[evGW0@PBEsol] GaAl3N4 (space group Amm2), +2% uniaxial strain along [100]: calculated VBM–CBM gap = 4.6 eV; vs experimental value: Al0.75Ga0.25N (alloy, wurtzite, P63mc): band gap = 5.25 eV (film, 300 K, deep-UV photoluminescence)
[GW (G0W0@r²SCAN)] CoAsO₄ (space group C2/m, No. 12), under 4 GPa pressure: calculated VBM–CBM gap = 3.1 eV
[DD-RSH-CAM] YScO₂H₂ (space group P-4m2, No. 115): calculated VBM–CBM gap = 5.4 eV
[PBEsol] NbAuAl (space group I4mm, No. 107): calculated VBM–CBM gap = 0.0 eV
[r2SCAN] ZrAuCu (space group P-6m2): calculated VBM–CBM gap = 0.0 eV
[r²SCANh] layered LiNbO₂, (11-20)-plane biaxial strain: +2.4%, cell clamped out of plane: calculated VBM–CBM gap = 2.2 eV
[HSE06] WRu₃In₂ (space group P4/mmm, No. 123): calculated VBM–CBM gap = 0.0 eV
[HSE06] Sc₃HfSn₂N₂ (space group P3m1, No. 156): calculated VBM–CBM gap = 0.0 eV